Calculated properties

Compound, Symmetry, Case, measured, Method, Cell volume per atom [A^3/atom]
ZnBeSe₂, R3m, +1% (0001) biaxial strain, -, PET-OMAD-S (machine-learned potential), 19.9
cubic BN, -, -, volume = 5.91 Å³/atom (diffraction), PET-OMat-S (machine-learned potential), 5.9
AlB₃N₄, P4̄3m, -, -, PBE+D3(BJ), 7.0
wurtzite ZnS, -, -1% (0001) biaxial strain, unstrained ZnS (P63mc): volume = 19.81 Å³/atom (diffraction), PBEsol+D3, 18.4